Computed values

FeNiPt2 (P4/mmm) by r2SCAN => mean Fe Bader volume 9.6 Å^3, mean Ni Bader volume 10.4 Å^3, mean Pt Bader volume 17.1 Å^3
EuCoGe3 (I4mm) by r2SCAN => modulus of rigidity 51.6 GPa, Young's modulus of elasticity 131 GPa, Poisson ratio 0.27, ρ 7.88 g/cm^3, bulk modulus under hydrostatic loading 94.9 GPa, universal anisotropy index A^U 0.04; vs experiment: bulk modulus 75.6 GPa (BaNiSn3-type tetragonal, 300 K, synchrotron powder XRD)
CsBa2Cr2F11 (I4/mmm) by r²SCAN+U => Cs 5p electron count per atom (filled states) 6.0, VBM-referenced center of mass of the occupied Cs 5p partial DOS -5.88 eV, Ba 5p electron count per atom (filled states) 5.9, VBM-referenced center of mass of the occupied Ba 5p partial DOS -10.50 eV, Cr 3d electron count per atom (filled states) 3.9, VBM-referenced center of mass of the occupied Cr 3d partial DOS -1.96 eV
RbTl3Br4 (Cmmm) by r²SCAN+rVV10 shifted to the HSE06 gap => threshold energy for direct absorption of 1 per micrometer 3.18 eV, computed absorption threshold measured from the band-gap energy 0.09 eV, threshold energy for direct absorption of 10 per micrometer 4.03 eV, absorption coefficient at 589 nm from direct transitions 0.00 per μm, photovoltaic efficiency limit of a 0.5 μm film from direct optical transitions 2.8 %
L21 NdCu2In by r2SCAN => spectral reflectance R(λ) at 450 nm 45 %, spectral reflectance R(λ) at 550 nm 54 %, spectral reflectance R(λ) at 633 nm 50 %, spectral reflectance R(λ) at 650 nm 49 %
Ca2MgAg3Sn4 (P-4m2) by r2SCAN => spectral reflectance R(λ) at 450 nm 52 %, spectral reflectance R(λ) at 550 nm 47 %, spectral reflectance R(λ) at 633 nm 53 %, spectral reflectance R(λ) at 650 nm 54 %
NaLiSnO3 (C2/m), 119Sn Mössbauer spectrum by r2SCAN => isomer shift at Sn nuclei (CaSnO3 or SnO2 standard) 0.23 mm/s, Sn quadrupole splitting -0.32 mm/s, electric field gradient (EFG) V_zz at tin nuclei 3.74 ×10²¹ V/m², asymmetry parameter of the electric field gradient at Sn 0.41
Rb2K2ZnSb2 (R-3m) by r²SCAN+rVV10 => V/N 44 Å^3/atom
Ag4Au4Sn (I4/mmm) by r2SCAN => bulk elastic modulus 115 GPa
La8ScMg2 (C2/m) by r2SCAN => site-projected magnetic moment of Sc 0.41 μ_B
cerium(III) oxyfluoride (CeOF) (R-3m) by HSE06 => computed E_g (direct) 3.60 eV
Sc6Pt2Ga (Immm) by r2SCAN => mean Sc Bader volume 15.0 Å^3, mean Pt Bader volume 31.7 Å^3, mean Ga Bader volume 35.8 Å^3